formula, symmetry, system, theory, remark, result, observed
SnPbGe₃Si₃, "Pm, no. 6", -, DFT-r2SCAN, -, density of states within about 0.4 eV of the Fermi level 0.061 states/eV per atom; highest zone-centre vibration of the computed cell 393.6 cm⁻¹; energy of mixing from Sn2Ge3Si3 and Pb2Ge3Si3 in the Pm structure -0.637 meV/atom, -
h-TiAl₂, -, -, LAK, -, volume 16.0 Å³ per atom, volume = 16.09 Å³/atom (diffraction)
LiIBr₂, "P6₃/mmc, no. 194", -, DFT-r2SCAN, without LO-TO splitting, top optical phonon 257 cm⁻¹, -
Mo₂Cu₃Ni, "P-6m2, no. 187", -, DFT-PBEsol, -, density of states within about 0.2 eV of the Fermi level 0.785 states/eV per atom; shear modulus (Hill average) 46.21 GPa; Young's modulus (Hill average) 129.0 GPa; elastic constant C11 283.9 GPa; elastic constant C12 240.8 GPa; elastic constant C13 117.7 GPa, -
CdHgTe2, P-4m2, at 8 GPa, DFT-HSE06, -, computed band gap 1.07 eV, -
ordered Mg₀.₅Hg₀.₅Te, "P-4m2, no. 115", (001)-plane biaxial strain: -1%, B3LYP+SOC, without LO-TO splitting, top optical phonon 243 cm⁻¹, -
BeZn₃O₄, "P-4m2, no. 115", -, MACE-MPA-0+D3(BJ) (machine-learned potential), -, volume 10.6 Å³ per atom, -
Bi₄O₇, "P-1, no. 2", (001)-plane biaxial strain: -1%, DFT-PBEsol, doubtful, static permittivity 37.5, -
InGa2P3, Imm2, -, DFT-PBEsol, without LO-TO splitting, top optical phonon 374 cm⁻¹, -
BaMgAl, "I4/mmm, no. 139", "ε_[110] = +2%, uniaxial", DFT-HSE06, -, computed band gap 0.00 eV, -
Sn₃SeS₅, "P3m1, no. 156", (0001)-plane biaxial strain: -0.75%, evGW0@r²SCAN, -, computed band gap 1.81 eV, -
TiNbMoAl, "P4mm, no. 99", -, r²SCAN+SOC, -, density of states within about 0.2 eV of the Fermi level 0.471 states/eV per atom; mean Fermi velocity 2.883 10⁵ m/s, -
Be₄SO₃, "P-43m, no. 215", -, DFT-r2SCAN, -, mean electronic relative permittivity 3.645; long-wavelength refractive index (mean over directions) 1.909; birefringence (extraordinary less ordinary index) 0.000, -
Sr₂Ca₂Cd₂P₂BiSb, "Cm, no. 8", -, PET-OMAD-S (machine-learned potential), -, energy of formation -0.87 eV per atom, -
Sc2Se3, C2/m, -, DFT-PBEsol, doubtful, static permittivity 25.7, -
BaSr₂AlO, "P4/mmm, no. 123", -, SOGGA, without LO-TO splitting, top optical phonon 220 cm⁻¹, -
Sc₂GaN₃, "Pmmm, no. 47", -, RS-DDH, -, computed band gap 1.46 eV, -
Ni₄PdPt₃, "I4/mmm, no. 139", -, EAM (force field), -, elastic constant C44 88.29 GPa; Poisson's ratio (Hill average) 0.376; longitudinal speed of sound in a polycrystal 4.333 km/s; transverse speed of sound in a polycrystal 1.934 km/s; elastic Debye temperature 278.7 K, -
SrAu, "R-3m, no. 166", -, vdW-DF-C09, -, elastic constant C13 16.06 GPa; elastic constant C33 21.46 GPa; elastic constant C44 6.39 GPa; Poisson's ratio (Hill average) 0.374; longitudinal speed of sound in a polycrystal 2.392 km/s; transverse speed of sound in a polycrystal 1.075 km/s, -
LaCS, "C2/m, no. 12", -, DFT (LDA), -, volume 20.9 Å³ per atom, -
Tl₃In₂Cl₂Br₃, "Cm, no. 8", (001)-plane biaxial strain: -1.2%, CHGNet 0.3.0 (machine-learned potential), -, volume 36.2 Å³ per atom, -
CuGaW₂O₆, "R3, no. 146", (0001)-plane biaxial strain: -0.8%, DFT-PBEsol, -, volume 10.3 Å³ per atom, -
NaLiZnS₂, "P3m1, no. 156", -, DFT-PBEsol, -, computed band gap 1.84 eV, "NaLiZnS2 (alloy, P-3m1): band gap = 3.41 eV (UV-Vis transmission)"
ScBC, "P6₃/mmc, no. 194", -, DFT (LDA), -, volume 8.5 Å³ per atom, -
AgAuCl₄, "C2/c, no. 15", (001)-plane biaxial strain: +1%, r²SCAN+D3(BJ), -, lowest optical phonon at the zone centre (negative if imaginary) 25.38 cm⁻¹, -
ZrV₄Mo, "F-43m, no. 216", -, DFT-HSE06, -, lowest optical phonon at the zone centre (negative if imaginary) 183.7 cm⁻¹, -
WMoIrPt, "Pmmm, no. 47", -, TM, -, density of states within about 0.2 eV of the Fermi level 0.585 states/eV per atom; mean Fermi velocity 4.912 10⁵ m/s, -
Cd₅ZnO₆, "P-4m2, no. 115", -, DFT-HSE06, -, computed band gap 1.65 eV, "Cd5ZnO6 (alloy, Fm-3m): band gap = 1.09 eV (film, ARPES)"
In5N2PAs2, R3m, +2.4% biaxial strain in the (0001) plane, HISS, -, "density of states within about 0.2 eV of the Fermi level 0.044 states/eV per atom; energy relative to the unstrained cell 11.80 meV/atom; mean in-plane stress, positive in tension 3.518 GPa", -
ordered Pb₂BeS₁.₅Se₁.₅, "C2/m, no. 12", -, DFT-r2SCAN, -, hole mass (harmonic mean over directions) 0.395 m_e, -
NbRu₂In, "Fm-3m, no. 225", -, PET-OMat-S (machine-learned potential), -, energy of formation -0.23 eV per atom, -
orthorhombic RuB₂, -, (100)-plane biaxial strain: +1%, HISS, -, lowest optical phonon at the zone centre (negative if imaginary) 168.7 cm⁻¹, -